Simulation summary

Compound, Space group, System, measured, Method, Remark, Computed smallest direct gap [eV]
β-Ge3N4, "P63/m, no. 176", "(0001) face, 7.8 Å film", -, HSE06@PBE, -, 1.851
GeSiO4, "I41md, no. 109", "(110) face, 6.5 Å film", -, HSE06@PBE, -, 4.730
NaSbO2, "C2/c, no. 15", "(001) face, 4.4 Å film", -, HSE06@PBE, -, 3.673
zinc-blende MgSe, F-43m, "(110) surface, 6.3 Å film", "bulk MgSe (zinc blende, F-43m): band gap 4.05 eV (300 K)", HSE06@PBE, -, 3.644
1T-SnSSe, -, "two-dimensional crystal, 1 layer", -, HSE06@PBE, -, 2.110
SnGeS2, "Pmc21, no. 26", "two-dimensional crystal, 3 layers", -, DFT-LDA, -, 0.730
GaS, "P63mc, no. 186", "two-dimensional crystal, 1 layer", bulk GaS (P63/mmc): smallest direct gap 3.05 eV, HSE06@PBE, -, 3.660
rutile HfO2, -, -, HfO2 (phase not stated): smallest direct gap 5.9 eV, GGA-PBE, -, 3.902
PbBrI, "R3m, no. 160", -, -, HSE06@PBE, -, 3.091
MoSeTe, "P3m1, no. 156", "two-dimensional crystal, 1 layer", -, HSE, -, 1.946
wurtzite InN, P63mc, "(10-10) surface, 12.2 Å film", "bulk InN (wurtzite, P63mc): band gap 0.7 eV (298 K, approximate)", r²SCAN, -, 0.352
α-cristobalite GeO2, "P41212, no. 92", -, "GeO2 (rutile, P42/mnm): band gap 4.68 eV (10 K, optical absorption)", PBE0@PBE, -, 6.057
ZrSiN2F2, -, "(010) film, about 7 Å thick (on the ordered crystal's own axes)", -, HSE06@PBE, -, 4.069
beta-Si3N4, -, -, Si3N4 (Fd-3m): band gap 5.05 eV, revPBE+D3, -, 4.370
BaZnOS, Cmcm, -, -, revTPSS, -, 2.579
CdSb, "Pbca, no. 61", "(001) face, 8.5 Å film", -, DFT-LDA, -, 0.754
SiC3, "R3m, no. 160", "(11-20) face, 4.2 Å film", -, PBE+rVV10L, -, 0.510
Ga2Al2P3Cl3, -, "(100)-oriented slab, about 10 Å thick (on the ordered crystal's own axes)", -, HSE06@PBE, -, 2.298
MgSnAs2, R3m, "(11-20) surface, 4.3 Å film", -, GGA-PBEsol, -, 1.322
zinc-blende HgSe, -, "(110) face, 6.6 Å film", bulk HgSe (F-43m): band gap 0.0 eV (zero-gap material), GGA-PBEsol, -, 0.620
beta-cristobalite SiO2, "I-42d, no. 122", "(110) face, 7.1 Å film", "bulk SiO2 (P42/mnm): optical gap 8.75 eV (single crystal, 290 K, optical absorption threshold)", HSEsol, -, 5.365
InAlPAs, "R3m, no. 160", "(11-20) face, 12.2 Å film", -, HSE06@PBE, -, 1.948
Ge2N2O, Cmc21, "(010) surface, 8.8 Å film", -, WC, -, 1.520
ScB2N3, C2/m, "(100) surface, 10.9 Å film", -, DFT-LDA, doubtful: the gap is so narrow that the bands may be crossed or inverted, 0.124
GeSc2SeTe3, Imm2, "(100) surface, 14.5 Å film", -, HSE, -, 1.271
r-BN, R3m, "sheet, 3 layers", "BN (hexagonal (h-BN), P63/mmc): smallest direct gap 6.4 eV (film, 300 K, photocurrent spectroscopy)", HSE06@PBE, -, 5.811
Al2PAs, "P3m1, no. 156", "(11-20) face, 7.9 Å film", -, HSE06@PBE, -, 2.518
WMoS3Te, "Pm, no. 6", -, -, DFT-LDA, -, 1.486
Mo3SeS5, "Cm, no. 8", "two-dimensional crystal, 2 layers", -, SCAN, -, 1.204
Sc2GaN3, "P-3m1, no. 164", -, -, PW91, -, 2.014
HfS3, P21/m, "sheet, 1 layer", "HfS3 (monoclinic ZrSe3-type, P21/m): smallest direct gap 2.3 eV (nanostructure, UV-vis-NIR absorption)", PBE0@PBE, -, 2.756
Al3PAsSb, "Cm, no. 8", "(010) face, 4.1 Å film", -, revPBE, -, 2.027